When anti-Ruddlesden–Popper Ca4Bi2O (shear strain of +2.4% between the [001] and [100] directions) is calculated with r²SCAN, the hole effective mass mh* harmonically averaged over directions is 0.228 m₀, the strain energy Es is 1.362 meV atom⁻¹ and the shear stress τ is 0.678 GPa. We ran r2SCAN+rVV10 on Ba3SrGe2O6 (space group P-3m1, trigonal) (using the Ba3SrSn2O6 cell parameters) and found that its calculated Eg (direct) is 2.700 eV. When cinnabar CdTe (shear strain of +1.2% between the [11-20] and [0001] directions) is calculated with PBEsol, the mean nearest-neighbour (NN) spacing is 2.822 angstrom, the shortest Cd–neighbor distance in the first coordination shell is 2.820 angstrom and the distance from cadmium to the furthest atom in its first coordination sphere is 2.835 angstrom. We ran optPBE-vdW on Mo2WAl (space group P4/mmm) and found that its density of electronic states g(E) within roughly 0.2 eV on either side of the Fermi level is 0.954 states/eV per atom, its average vF is 3.229 10⁵ m/s, its G_VRH is 75.00 GPa, its polycrystalline Young's modulus (Hill) is 201.8 GPa, its elastic stiffness coefficient c11 is 284.8 GPa and its elastic stiffness coefficient c12 is 176.8 GPa. We ran HSE06 on Ba2Mg6In (space group P-3m1, trigonal) and found that its wavenumber of the lowest-lying optical phonon at the Brillouin zone centre (negative if imaginary) is 57.29 cm^-1. When Nb2TaMo6 (space group C2/m, monoclinic) (-1.5% [100] uniaxial strain) is calculated with r²SCAN, the density of electronic states g(E) within roughly 0.2 eV on either side of the Fermi level is 0.477 states/eV per atom, the strain energy Es is 2.904 meV atom⁻¹ and the applied uniaxial stress (σ > 0 for tension) is -3.676 GPa. We ran HSE06 on NbSnPtS6 (space group P3m1, trigonal) (under an applied pressure of 2 GPa) and found that its density of electronic states g(E) within roughly 0.2 eV on either side of the Fermi level is 0.183 states/eV per atom. When ScAl3BN5 (space group Cm, monoclinic) is calculated with PBEsol, the enthalpy of formation is -1.29 eV atom⁻¹. When Ti2Ge3 (space group C2/m, monoclinic) is calculated with PET-OMat-S (machine-learned potential), the bulk modulus B0 is 100 GPa. When BeO (space group P42/mnm) (+1% biaxial strain in the (001) plane) is calculated with PET-OMAD-S+D3(BJ) (machine-learned potential), the cell volume per atom is 7.1 A^3/atom. In experiments on unstrained BeO (P42/mnm), the volume is 6.97 Å³/atom (diffraction). When In8As3Sb5 (space group C222, orthorhombic) (using the In8P3Sb5 cell parameters) is calculated with r²SCAN, the mean nearest-neighbour (NN) spacing is 2.887 angstrom and the average distance from the As site to its 4 nearest neighbors is 2.806 angstrom. When LiLaTe2 (space group R-3m, rhombohedral) is calculated with AM05, the elastic stiffness coefficient c13 is 21.37 GPa, the elastic stiffness coefficient c33 is 48.04 GPa, the elastic stiffness coefficient c44 is 18.28 GPa, the Hill-averaged Poisson ratio is 0.261, the isotropic aggregate VP is 3.304 km/s and the transverse wave speed cT in a polycrystalline solid is 1.878 km/s. We ran HSE06 on Co4RhVS8 (space group R3m, rhombohedral) and found that its density of electronic states g(E) within roughly 0.4 eV on either side of the Fermi level is 0.357 states/eV per atom. When TiHf2TaO8 (space group C222, orthorhombic) is calculated with r2SCAN+D3(BJ) (remark: not the ground state), the largest local magnetic moment (spin contribution) is 0.725 μB. When MgScAl6 (space group P4/mmm, tetragonal) (+0.5% (001) biaxial strain) is calculated with HSE06, the density of electronic states g(E) within roughly 0.2 eV on either side of the Fermi level is 0.302 states/eV per atom. When CuAg4 (space group Immm, orthorhombic) is calculated with PBEsol, the density of electronic states g(E) within roughly 0.2 eV on either side of the Fermi level is 0.252 states/eV per atom, the G_VRH is 29.84 GPa, the polycrystalline Young's modulus (Hill) is 82.95 GPa, the Hill-averaged Poisson ratio is 0.390, the isotropic aggregate VP is 3.973 km/s and the transverse wave speed cT in a polycrystalline solid is 1.686 km/s. We ran r²SCAN on a freestanding sheet of InSe and found that its electron affinity (EA) is 4.27 eV. When Cd2GeSe4 (space group Aem2, orthorhombic) is calculated with MACE-MPA-0 (machine-learned potential), the cell volume per atom is 28.7 A^3/atom. When RbPbP (space group P6_3mc, hexagonal) is calculated with PBEsol, the hole effective mass mh* harmonically averaged over directions is 0.457 m₀, the G_VRH is 14.54 GPa, the polycrystalline Young's modulus (Hill) is 36.42 GPa, the elastic stiffness coefficient c11 is 49.28 GPa and the elastic stiffness coefficient c12 is 16.77 GPa. When MgMnCu4Zn2 (space group P4/mmm, tetragonal) (+1.5% (100) biaxial strain) is calculated with PBEsol, the calculated band gap is 0.00 eV. We ran rVV10 on MoCo3 (space group P-6m2, hexagonal) and found that its magnetization M is 0.97 Bohr magnetons per atom. We ran CHGNet 0.3.0 (machine-learned potential) on NiPt (space group Amm2) and found that its cell volume per atom is 13.4 A^3/atom. We ran r2SCAN-L on Nb2AlC MAX phase (space group P6_3/mmc, hexagonal) and found that its density of electronic states g(E) within roughly 0.2 eV on either side of the Fermi level is 0.391 states/eV per atom. We ran WC on cubic antiperovskite Ca3GeO (under an applied pressure of 3 GPa) and found that its cell volume per atom is 19.6 A^3/atom. In experiments on Ca3GeO (Pm-3m) at ambient pressure, the volume is 21.14 Å³/atom (diffraction).